Calculated properties

InV3 (P4/mmm, tetragonal) / PBEsol / single-crystal elastic constant C13 114.3 GPa / single-crystal elastic constant C33 212.5 GPa / single-crystal elastic constant C44 80.79 GPa / isotropic Poisson ratio (VRH) 0.289 / polycrystalline longitudinal sound velocity 5.855 km s⁻¹ / transverse sound velocity vt of the polycrystalline aggregate 3.187 km s⁻¹
AgLaCa (I4mm, tetragonal) / PBEsol / single-crystal elastic constant C13 26.29 GPa / single-crystal elastic constant C33 45.27 GPa / single-crystal elastic constant C44 22.16 GPa / isotropic Poisson ratio (VRH) 0.287 / polycrystalline longitudinal sound velocity 3.215 km s⁻¹ / transverse sound velocity vt of the polycrystalline aggregate 1.758 km s⁻¹
Ag2LiSbSe4 (P-42m, tetragonal) / PBEsol / single-crystal elastic constant C13 4.58 GPa / single-crystal elastic constant C33 18.10 GPa / single-crystal elastic constant C44 3.19 GPa / isotropic Poisson ratio (VRH) 0.319 / polycrystalline longitudinal sound velocity 1.917 km s⁻¹ / transverse sound velocity vt of the polycrystalline aggregate 0.989 km s⁻¹
Bi2Cu3K2Rb (R-3m, rhombohedral) / PBEsol / single-crystal elastic constant C13 12.99 GPa / single-crystal elastic constant C33 35.47 GPa / single-crystal elastic constant C44 15.10 GPa / isotropic Poisson ratio (VRH) 0.267 / polycrystalline longitudinal sound velocity 2.525 km s⁻¹ / transverse sound velocity vt of the polycrystalline aggregate 1.424 km s⁻¹
Ba3In2O5Se (P4/mmm) / PBEsol / single-crystal elastic constant C13 47.94 GPa / single-crystal elastic constant C33 88.37 GPa / single-crystal elastic constant C44 28.56 GPa / isotropic Poisson ratio (VRH) 0.308 / polycrystalline longitudinal sound velocity 4.409 km s⁻¹ / transverse sound velocity vt of the polycrystalline aggregate 2.322 km s⁻¹
AgCs5As2 (R-3m, rhombohedral) / r2SCAN / single-crystal elastic constant C13 5.76 GPa / single-crystal elastic constant C33 36.71 GPa / single-crystal elastic constant C44 3.14 GPa / isotropic Poisson ratio (VRH) 0.340 / polycrystalline longitudinal sound velocity 2.257 km s⁻¹ / transverse sound velocity vt of the polycrystalline aggregate 1.110 km s⁻¹
Hg2ZnMgTe4 (I-42m, tetragonal) / optB88-vdW / single-crystal elastic constant C13 37.54 GPa / single-crystal elastic constant C33 51.50 GPa / single-crystal elastic constant C44 17.30 GPa / isotropic Poisson ratio (VRH) 0.366 / polycrystalline longitudinal sound velocity 3.153 km s⁻¹ / transverse sound velocity vt of the polycrystalline aggregate 1.451 km s⁻¹
Fe5VTa4 (P4/mmm, tetragonal) / PBEsol / single-crystal elastic constant C13 192.4 GPa / single-crystal elastic constant C33 334.2 GPa / single-crystal elastic constant C44 68.33 GPa / highest spin magnetic moment among all atomic sites 1.083 μB / isotropic Poisson ratio (VRH) 0.365 / polycrystalline longitudinal sound velocity 5.043 km s⁻¹
AlAsSiS (P3m1) / PBEsol+D3(BJ) / single-crystal elastic constant C13 19.08 GPa / single-crystal elastic constant C33 40.41 GPa / single-crystal elastic constant C44 13.38 GPa / median optical transition energy E_med 4.418 eV / isotropic Poisson ratio (VRH) 0.251
Cs2SCl4Br2 (I4/mmm, tetragonal) / HSE06 / single-crystal elastic constant C13 6.08 GPa / single-crystal elastic constant C33 13.07 GPa / single-crystal elastic constant C44 5.71 GPa / isotropic Poisson ratio (VRH) 0.262 / polycrystalline longitudinal sound velocity 2.219 km s⁻¹ / transverse sound velocity vt of the polycrystalline aggregate 1.261 km s⁻¹
IrLiS2 (P-3m1, trigonal) / LDA / single-crystal elastic constant C13 41.38 GPa / single-crystal elastic constant C33 93.47 GPa / single-crystal elastic constant C44 34.83 GPa / isotropic Poisson ratio (VRH) 0.259 / polycrystalline longitudinal sound velocity 4.542 km s⁻¹ / transverse sound velocity vt of the polycrystalline aggregate 2.589 km s⁻¹
Ba3AsClBr2 (P4/mmm, tetragonal) / PBEsol / single-crystal elastic constant C13 7.63 GPa / single-crystal elastic constant C33 70.61 GPa / single-crystal elastic constant C44 9.58 GPa / isotropic Poisson ratio (VRH) 0.268 / polycrystalline longitudinal sound velocity 3.484 km s⁻¹ / transverse sound velocity vt of the polycrystalline aggregate 1.963 km s⁻¹
Ni15CoFe4 (P4/mmm, tetragonal) / PBEsol / single-crystal elastic constant C13 179.0 GPa / single-crystal elastic constant C33 317.4 GPa / single-crystal elastic constant C44 147.8 GPa / highest spin magnetic moment among all atomic sites 2.870 μB / isotropic Poisson ratio (VRH) 0.292 / polycrystalline longitudinal sound velocity 6.395 km s⁻¹
BiZr2As (R-3m, rhombohedral) / PBEsol / single-crystal elastic constant C13 84.68 GPa / single-crystal elastic constant C33 155.3 GPa / single-crystal elastic constant C44 81.80 GPa / isotropic Poisson ratio (VRH) 0.285 / polycrystalline longitudinal sound velocity 4.504 km s⁻¹ / transverse sound velocity vt of the polycrystalline aggregate 2.469 km s⁻¹
LiAgScAlS4 (I-4) / r2SCAN / single-crystal elastic constant C13 44.75 GPa / single-crystal elastic constant C33 63.05 GPa / single-crystal elastic constant C44 20.17 GPa / isotropic Poisson ratio (VRH) 0.363 / polycrystalline longitudinal sound velocity 4.921 km s⁻¹ / transverse sound velocity vt of the polycrystalline aggregate 2.284 km s⁻¹
NiCoCaGe2 (I-4m2, tetragonal) / PBEsol / single-crystal elastic constant C13 78.92 GPa / single-crystal elastic constant C33 157.9 GPa / single-crystal elastic constant C44 62.15 GPa / highest spin magnetic moment among all atomic sites 0.552 μB / magneto-crystalline anisotropy energy per atom (positive values indicate an easy axis) 0.001 meV per atom / magnetocrystalline anisotropy energy per unit volume (positive values favor an easy axis) 0.008 MJ/m³
CuRbF6 (R-3m, rhombohedral) / PBEsol / single-crystal elastic constant C13 7.49 GPa / single-crystal elastic constant C33 40.26 GPa / single-crystal elastic constant C44 1.69 GPa / isotropic Poisson ratio (VRH) 0.392 / polycrystalline longitudinal sound velocity 2.470 km s⁻¹ / transverse sound velocity vt of the polycrystalline aggregate 1.041 km s⁻¹
AlInSbAs (P3m1, trigonal) / r2SCAN / single-crystal elastic constant C13 27.44 GPa / single-crystal elastic constant C33 120.5 GPa / single-crystal elastic constant C44 23.80 GPa / isotropic Poisson ratio (VRH) 0.275 / Vickers hardness HV from an empirical formula 4.512 GPa / polycrystalline longitudinal sound velocity 4.454 km s⁻¹
infinite-layer NiGdO2 / r2SCAN / single-crystal elastic constant C13 68.74 GPa / single-crystal elastic constant C33 269.0 GPa / single-crystal elastic constant C44 43.95 GPa / highest spin magnetic moment among all atomic sites 6.757 μB / isotropic Poisson ratio (VRH) 0.302 / polycrystalline longitudinal sound velocity 5.639 km s⁻¹
MnCdSi (P4/nmm, tetragonal), cell parameters taken from MgMnSi / PBEsol / single-crystal elastic constant C13 70.96 GPa / single-crystal elastic constant C33 204.0 GPa / single-crystal elastic constant C44 35.96 GPa / highest spin magnetic moment among all atomic sites 1.786 μB / isotropic Poisson ratio (VRH) 0.324 / polycrystalline longitudinal sound velocity 5.133 km s⁻¹
Ca4P2BrI (R-3m, rhombohedral) / PBEsol / single-crystal elastic constant C13 20.92 GPa / single-crystal elastic constant C33 56.92 GPa / single-crystal elastic constant C44 20.89 GPa / isotropic Poisson ratio (VRH) 0.242 / polycrystalline longitudinal sound velocity 4.593 km s⁻¹ / transverse sound velocity vt of the polycrystalline aggregate 2.680 km s⁻¹
UNiP2 (P4/nmm) / PBEsol / single-crystal elastic constant C13 123.8 GPa / single-crystal elastic constant C33 196.5 GPa / single-crystal elastic constant C44 83.23 GPa / highest spin magnetic moment among all atomic sites 1.093 μB / isotropic Poisson ratio (VRH) 0.301 / polycrystalline longitudinal sound velocity 5.105 km s⁻¹
9R-ZnS / r2SCAN / single-crystal elastic constant C13 44.97 GPa / single-crystal elastic constant C33 149.7 GPa / single-crystal elastic constant C44 30.09 GPa / isotropic Poisson ratio (VRH) 0.304 / polycrystalline longitudinal sound velocity 5.514 km s⁻¹ / transverse sound velocity vt of the polycrystalline aggregate 2.928 km s⁻¹ [measured: ZnS (F-43m): Poisson's ratio = 0.318 (isotropic average of measured elastic constants); ZnS (sphalerite, F-43m): transverse speed of sound = 2.56 km/s (mean value for mineral); ZnS (β, F-43m): longitudinal speed of sound = 5.51 km/s]
CoInS2 (R-3m, rhombohedral) / PBEsol / single-crystal elastic constant C13 34.54 GPa / single-crystal elastic constant C33 122.0 GPa / single-crystal elastic constant C44 15.92 GPa / isotropic Poisson ratio (VRH) 0.341 / polycrystalline longitudinal sound velocity 4.430 km s⁻¹ / transverse sound velocity vt of the polycrystalline aggregate 2.177 km s⁻¹
AgAu3Al4O8 (R-3m) / PBEsol / single-crystal elastic constant C13 94.98 GPa / single-crystal elastic constant C33 503.9 GPa / single-crystal elastic constant C44 33.17 GPa / isotropic Poisson ratio (VRH) 0.322 / polycrystalline longitudinal sound velocity 5.696 km s⁻¹ / transverse sound velocity vt of the polycrystalline aggregate 2.920 km s⁻¹
Co4TiZrSc2 (P4/mmm, tetragonal) / PBEsol / single-crystal elastic constant C13 100.4 GPa / single-crystal elastic constant C33 248.7 GPa / single-crystal elastic constant C44 55.11 GPa / highest spin magnetic moment among all atomic sites 0.695 μB / isotropic Poisson ratio (VRH) 0.315 / polycrystalline longitudinal sound velocity 5.737 km s⁻¹
CuCo9WTi (R3m, rhombohedral) / PBEsol / single-crystal elastic constant C13 145.4 GPa / single-crystal elastic constant C33 428.4 GPa / single-crystal elastic constant C44 91.11 GPa / highest spin magnetic moment among all atomic sites 1.351 μB / isotropic Poisson ratio (VRH) 0.315 / polycrystalline longitudinal sound velocity 6.061 km s⁻¹
Fe3RhTa4 (P4/mmm, tetragonal) / PBEsol / single-crystal elastic constant C13 215.3 GPa / single-crystal elastic constant C33 303.9 GPa / single-crystal elastic constant C44 64.85 GPa / highest spin magnetic moment among all atomic sites 1.340 μB / isotropic Poisson ratio (VRH) 0.392 / polycrystalline longitudinal sound velocity 4.685 km s⁻¹
Hf2Co2Pt (P4/mbm) / r2SCAN / single-crystal elastic constant C13 143.4 GPa / single-crystal elastic constant C33 220.9 GPa / single-crystal elastic constant C44 85.71 GPa / highest spin magnetic moment among all atomic sites 1.083 μB / isotropic Poisson ratio (VRH) 0.334 / polycrystalline longitudinal sound velocity 4.285 km s⁻¹
Cs2GeI4 (I4/mmm, tetragonal) / r2SCAN / single-crystal elastic constant C13 5.60 GPa / single-crystal elastic constant C33 26.58 GPa / single-crystal elastic constant C44 2.71 GPa / isotropic Poisson ratio (VRH) 0.304
AgPd2 (I4/mmm, tetragonal) / r2SCAN / single-crystal elastic constant C13 133.7 GPa / single-crystal elastic constant C33 195.2 GPa / single-crystal elastic constant C44 70.84 GPa / isotropic Poisson ratio (VRH) 0.352 / polycrystalline longitudinal sound velocity 4.438 km s⁻¹ / transverse sound velocity vt of the polycrystalline aggregate 2.122 km s⁻¹
HfZn2SiO6 (R3, rhombohedral) / r2SCAN / single-crystal elastic constant C13 147.0 GPa / single-crystal elastic constant C44 113.3 GPa / transverse sound velocity vt of the polycrystalline aggregate 3.942 km s⁻¹ / Debye temperature from elastic constants 608.7 K